Simulation summary

Bi3Sb (bismuth antimonide) (space group R3m), (0001) in-plane biaxial strain of +1.5% by PBEsol+D3(BJ) (remark: without LO-TO splitting) → highest optical phonon frequency at Γ 129 cm⁻¹
L12 Ni3Fe (space group Pm-3m), +1.2% biaxial strain in the (001) plane by CHGNet 0.3.0 (machine-learned potential) → V/N 11 Å3/atom [experimental value: unstrained Ni3Fe (Pm-3m): volume 11.14 Å³/atom (diffraction)]
LaIn3 intermetallic (space group Pm-3m) by DFT (PBE) → V/N 28 Å3/atom
TaTiWC3 (space group I4mm) by DFT (PBE) → ΔHf -0.5 eV atom⁻¹
SnPb4Si (tin lead silicide) (space group P3m1), under 1.5 GPa pressure by DFT (PBE) → relative change in volume ΔV/V0 -4.423 %
boron nitride (BN) (space group P-6m2), (0001) in-plane biaxial strain of +1% by GW (G0W0 from PBE) → calculated minimum direct energy gap 6.014 eV [experimental value: BN (hexagonal layered, P63/mmc): smallest direct gap 6.36 eV (film, 300 K, photocurrent excitation spectroscopy)]
InAl3N4 (indium aluminum nitride) (space group P3m1) by DFT (PBEsol) → cell length a 3.207 Å, unit-cell parameter c 10.46 Å, calculated density 4.487 g/cc, mean nearest-neighbor separation 1.914 Å, minimum distance from In to its nearest neighbors 2.067 Å, longest In–neighbour distance in the first coordination sphere 2.186 Å
WTiS2Se2 (space group P3m1), under 1.5 GPa pressure by rev-vdW-DF2 → N(E) within ~0.2 eV of EF 0.318 states/eV per atom
CdSbS2Br (space group C2/m) by HSE06@PBE → calculated band gap 2.3 eV
copper peroxide (CuO2) (space group Fd-3m) by DFT (PBE) → V/N 12 Å3/atom [experimental value: CuO2 (Fmmm): volume 18.93 Å³/atom (diffraction)]
MgCd2Zn3O6 (magnesium cadmium zinc oxide) (space group C222), +1% biaxial strain parallel to (010), zero out-of-plane strain by DFT (PBE) → mean nearest-neighbor separation 2.055 Å, minimum distance from Zn to its nearest neighbors 2.028 Å, longest Zn–neighbour distance in the first coordination sphere 2.045 Å
Ca2SSe (space group P-6m2) by DFT-LDA (remark: without LO-TO splitting) → highest optical phonon frequency at Γ 246 cm⁻¹